Calculated properties

At the r²SCAN level, the (010) surface of AgBO2 in Cc shows a surface energy of 0.59 J/m^2. At the r²SCAN level, tetragonal Na₂CuAsS₄ in I4̄ shows an atomic volume of 22.1 Å³/atom. According to r²SCAN, monoclinic Sc₁₂C₅S₇ in C2/m has a heat of formation of -1.67 eV per atom. According to AMSET without the carriers' screening of phonons (r²SCAN's bands fitted to HSE06's, with spin-orbit coupling), rhombohedral Cu₃Au₃Nb₂Se₈ in R3m (temperature: 600, bands: hse06, carriers: holes, doping: 19) has a μh (AMSET, 600 K) of 47 cm² V⁻¹ s⁻¹, an AMSET-calculated p-type mobility at 600 K along the axis with the second-highest mobility of 51 cm² V⁻¹ s⁻¹, a relative contribution of polar optical phonons to hole scattering in the pure crystal at 600 K of 89 %, a Fröhlich scattering rate for holes in the pristine material at 600 K of 40.9 per ps, a μp from AMSET at 600 K and 10¹⁹ holes/cm³ of 28 cm² V⁻¹ s⁻¹ and a σ (p = 10¹⁹ cm⁻³, 600 K, AMSET) of 45 S/cm. At the HSE06 level, sulvanite-type copper vanadium telluride shows a calculated min. direct gap of 1.34 eV and a calculated band gap including spin-orbit coupling of 0.99 eV. At the r²SCAN+U level, orthorhombic FeTeO₃ in Pnma shows a net spin moment of 0.00 μ_B/atom. At the r²SCAN level, TiV3O in P4mm shows a volumetric mass density of 5.99 g/cm^3, a cohesive energy (E_coh) of 5.44 eV per atom and a N(EF) of 0.826 per eV per atom. When SnS2 (P-3m1) is measured, the formation enthalpy is -154 kJ/mol, or -0.532 eV/atom (298 K). According to r²SCAN+rVV10, rhombohedral tin(IV) sulfide in R3̄m has a heat of formation of -0.52 eV per atom. At the r²SCAN+rVV10 level, orthorhombic Cs₂AgNbSe₄ in Fddd shows a calculated VBM–CBM gap of 2.10 eV. According to Boltzmann equation in r²SCAN, tetragonal Lu₅Y₅Pt₈Cu₂Sn₂Sb₈ in I4̄ (temperature: 300) has a mean phonon Γ/ω (r2SCAN, 300 K) of 0.9 %. At the HSE06 level, Al2HfTe4 in P63/mmc shows a calculated VBM–CBM gap of 0.00 eV. According to strained cells' levels (r²SCAN, without spin-orbit coupling), rhombohedral SnGeTe₂ in R3m (temperature: 600, bands: hse06, carriers: holes, doping: 19) has a DP constant for holes of 3.2 eV. At the r²SCAN+rVV10 level, orthorhombic InGeSiP in Pmn2₁ shows a calculated min. direct gap of 0.84 eV. At the r²SCAN level, orthorhombic Ta₉W in Cmmm shows a net spin moment of 0.00 μ_B/atom. In experiments on YRu3B2 (P6/mmm), the band gap is 0 eV (a metal, no gap). According to r²SCAN+rVV10, hexagonal YRu₃B₂ in P6/mmm has a calculated VBM–CBM gap of 0.00 eV. At the r²SCAN level, orthorhombic ZrSn₂O₆ in Pbcn shows a shear modulus of elasticity of 84 GPa and an E-modulus of 219 GPa.